First-principles data

- monoclinic Pt2RhTe6 (No. 12): DFT-PBE theoretical band gap 0.0 eV
- AlBiFe2O6 (R3): DFT-PBE theoretical band gap 0.6 eV
- orthorhombic Pd3Rb2Te4 (No. 70), uniaxial [100] strain of +2%: DFT-PBE theoretical band gap 0.5 eV
- monoclinic Ge8Si3Sn3 (No. 8), uniaxial [001] strain of +1.5%: DFT-PBE theoretical band gap 0.0 eV
- Sn2GeSiO8 (Cmmm): HSE06@PBE theoretical band gap 2.9 eV
- rhombohedral As2CdTi (No. 160): PW91 theoretical band gap 0.3 eV
- AgH4GaO4 (P2/m), at 1 GPa: HSE06@PBE theoretical band gap 2.7 eV
- tetragonal Cs3O8Ta (No. 121): HSE06@PBE theoretical band gap 5.5 eV
- wurtzite GaP, ε_biax = +2% in the (10-10) plane: DFT-PBEsol theoretical band gap 1.1 eV; vs experiment: GaP (P63mc): band gap = 2.19 eV (nanostructure, film, 10 K, photoluminescence excitation)
- HfSSe (P3m1), -1% biaxial strain in the (0001) plane: HSE06@PBE theoretical band gap 1.2 eV
- monoclinic AlInN4Sc2 (No. 10): DFT (LDA) theoretical band gap 1.3 eV
- tetragonal GeO4Pb (No. 109): DFT-r2SCAN theoretical band gap 0.0 eV
- CsCl-type CsBr (Pm-3m): GW (G0W0 from LDA) theoretical band gap 6.7 eV; vs experiment: band gap = 7.3 eV
- monoclinic CrPS4 (No. 12): rVV10 theoretical band gap 0.6 eV; vs experiment: optical gap = 1.4 eV (optical absorption edge)
- tetragonal AlSe2Tl (No. 140), ε_biax = +0.75% in the (100) plane: DFT-PBE theoretical band gap 0.5 eV
- ZnP2O6 (Cc), +2% biaxial strain in the (001) plane, other dimensions held: DFT-PBE theoretical band gap 4.8 eV
- hexagonal B4NbZr (No. 191): WC theoretical band gap 0.0 eV
- hexagonal InTe (No. 194): GW (G0W0 from PBE) (remark: doubtful: the step to a band edge, which was taken from another method's bands, may not hold here) theoretical band gap 0.7 eV; vs experiment: InTe (P63/mmc): band gap = 2.1 eV (film, 1 layer, scanning tunnelling spectroscopy)
- CdNiSe2 (R3m): DFT-r2SCAN theoretical band gap 0.0 eV
- α-B (No. 166): GW (G0W0 from PBE) theoretical band gap 2.1 eV; vs experiment: B (phase not stated): band gap = 1.53 eV (298 K)
- Sc2ZnSnO6 (P-6m2), at 8 GPa: DFT-HSE06 theoretical band gap 1.6 eV
- AgSbBr4, sheet: DFT-HSE06 theoretical band gap 2.4 eV
- TmNi2B2C (I4/mmm), +1.5% shear strain between [001] and [100]: DFT-PBE theoretical band gap 0.0 eV; vs experiment: unstrained TmNi2B2C (I4/mmm): band gap = 0 eV (a metal, no gap)
- trigonal C3GeSnTi3 (No. 156): rev-vdW-DF2 theoretical band gap 0.0 eV